Calculated properties

Calculations on ordered Ge2.5Si0.5N4 [I-4] (+2.4% biaxial strain in the (001) plane, other dimensions held) with DFT-LDA yield an electron band mass of 0.24 m_0.
With GFN1-xTB (tight binding), we obtain for ordered Ge0.25Si0.75 [R3m] (+1% biaxial strain in the (0001) plane) a strain energy of 2.331 meV/atom and a mean biaxial stress (tension positive) of 1.643 GPa.
With r2SCAN meta-GGA, we obtain for A15 Nb3Si [Pm-3n] (at 2 GPa) a length of lattice vector a of 5.077 Å, a D_calc of 7.785 g/cm3, a mean nearest-neighbour distance of 2.614 Å, a shortest Nb–neighbor distance in the first coordination shell of 2.539 Å, a maximum first-shell Nb–neighbour separation r_max of 3.109 Å and a relative volume variation of -1.043 %. In experiments on Nb3Si (Pm-3n) at ambient pressure, a = 5.091 Å (X-ray diffraction). In experiments on Nb3Si (Ti3P type, P42/n) at ambient pressure, the density is 7.52 g/cm³ (from lattice parameters).
With GLLB-SC, we obtain for C2SiZr [R3m] an electron band mass of 0.58 m_0.
Calculations on ordered Hf0.25Ti0.75Si [Pm] (+1% biaxial strain in the (001) plane) with r2SCAN meta-GGA yield a length of lattice vector a of 5.110 Å, a unit-cell edge length b of 3.703 Å, a c lattice constant of 6.561 Å, a D_calc of 5.811 g/cm3, a mean nearest-neighbour distance of 2.514 Å and a shortest Ti–neighbor distance in the first coordination shell of 2.572 Å.
Calculations on titanium aluminide [P-6m2] (at 12 GPa) with r2SCAN meta-GGA yield a volume of 15.1 Å3/atom.
With PET-OMat-S (machine-learned potential), we obtain for the nickel sulfide NiS3 [Pmmm] (remark: without LO-TO splitting) an ω_max(Γ) of 340 cm^-1.
With DFT (PBE), we obtain for L12 Fe3Ni [Pm-3m] (remark: doubtful) a mean Fermi velocity ⟨vF⟩ of 2.548 10⁵ m/s.
Calculations on the sodium strontium indium phosphide NaSrIn3P4 [P-43m] with MACE-MPA-0+D3(BJ) (machine-learned potential) yield a softest optical mode frequency at q = 0 (negative if unstable) of 49.54 cm^-1.
With PET-OMAD-S (machine-learned potential), we obtain for ordered Si0.5Ge0.5 [R-3m] a ΔEf of 0.01 eV atom⁻¹.
With DFT (PBEsol), we obtain for Re3Co5 [Pmm2] (+2.4% biaxial strain in the (010) plane) a volume of 12.4 Å3/atom.
With revPBE, we obtain for Ge2NiPt3Si2 [Pm] (+2.4% uniaxial strain along [001]) a volume of 15.8 Å3/atom.